Calculated properties

Q: What does PBEsol give for K2CdSnS4 (space group I-42m) (+0.5% biaxial strain in the (110) plane)?
A: The average volume per atom is 25 Å³/atom.

Task: estimate the MACE-MPA-0 (machine-learned potential) result for Mg2Cu3P (space group R-3m).
Answer: modulus of rigidity (Hill average) 42.01 GPa, polycrystalline Young's modulus (Hill) 108.8 GPa, elastic constant C11 142.7 GPa, elastic constant C12 56.31 GPa, elastic constant C13 54.66 GPa and elastic constant C33 180.7 GPa

Task: estimate the PBEsol result for 2H-SiGe (at 1.5 gigapascals).
Answer: average volume per atom 21 Å³/atom

Task: estimate the SCAN+rVV10 result for MoB3 (space group R-3m) (+1.6% biaxial strain in the (0001) plane).
Answer: DOS near E_F (about ±0.2 eV) 0.107 states/eV per atom, strain energy 8.687 meV per atom and average in-plane stress (σ_xx + σ_yy)/2 (tensile > 0) 9.484 GPa

Task: estimate the HISS+SOC result for InAl3AsBi3 (space group Amm2) (remark: doubtful: the gap is so narrow that the bands may be crossed or inverted).
Answer: calculated band gap E_g 0.1 eV

Task: estimate the r2SCAN result for RuIn3 (space group P42/mnm) ([110] axis strained by +2.4%, remaining dimensions unchanged).
Answer: lowest Γ-point phonon frequency excluding acoustic modes (imaginary reported as negative) 48.44 1/cm

Measurements on CrPt3 (Pm-3m) find a net moment of 0.63 μB/atom (from the magnetisation, on an annealed alloy).
Task: estimate the r2SCAN result for CrPt3 (space group Pm-3m) (cell parameters taken from CrAu3).
Answer: net spin moment 0.8 μB per atom

Q: What does HSE06 give for TaPd5 (space group Cmmm) (+0.8% biaxial strain in the (010) plane) (remark: without LO-TO splitting)?
A: The highest optical phonon frequency at Γ is 214 1/cm.